Computed values

compound & symmetry & case & theory & result & experiment \\
\hline
RbCu$_3$SSe & P3m1 & - & PET-OMAD-S (machine-learned potential) & elastic constant C44 13.89 GPa; Poisson's ratio (Hill average) 0.255; longitudinal speed of sound in a polycrystal 2.698 km/s; transverse speed of sound in a polycrystal 1.547 km/s; elastic Debye temperature 174.1 K & - \\
InGeAsS & P3m1 & - & HSE06+D3(BJ) & calculated smallest direct gap 1.143 eV; hole mass (harmonic mean over directions) 0.275 m_e & - \\
LaMn$_2$Ge$_2$N & Cmmm & -1% equibiaxial strain in (001) & HSE03 & calculated band gap 0.00 eV & - \\
monoclinic wolframite ScNbO$_4$ & - & - & HISS & calculated smallest direct gap 6.129 eV & band gap 4.8 eV (monoclinic wolframite-type, powder, UV-vis diffuse reflectance) \\
BaOsO$_3$ & Pm$\bar{3}$m & under 16 GPa & CHGNet 0.3.0 (machine-learned potential) & volume 12.5 Å³/atom & - \\
Au$_2$AgNiIn$_2$ & C2 & - & r²SCAN & lowest optical phonon at the zone centre (negative if imaginary) 31.51 cm⁻¹ & - \\
Ag$_2$In$_4$Ni$_2$BiSb$_3$ & C2 & - & PBEsol+DMFT & largest lasting moment of a d shell in the paramagnet 0.060 μB; largest instantaneous moment of a d shell 0.961 μB; mass enhancement of the quasiparticles 1.117 & - \\
ZrHfNbN$_3$ & P3m1 & - & MACE-MPA-0 (machine-learned potential) & shear modulus (Hill average) 114.2 GPa; Young's modulus (Hill average) 301.0 GPa; elastic constant C11 414.5 GPa; elastic constant C12 184.9 GPa; elastic constant C13 220.0 GPa; elastic constant C33 398.4 GPa & - \\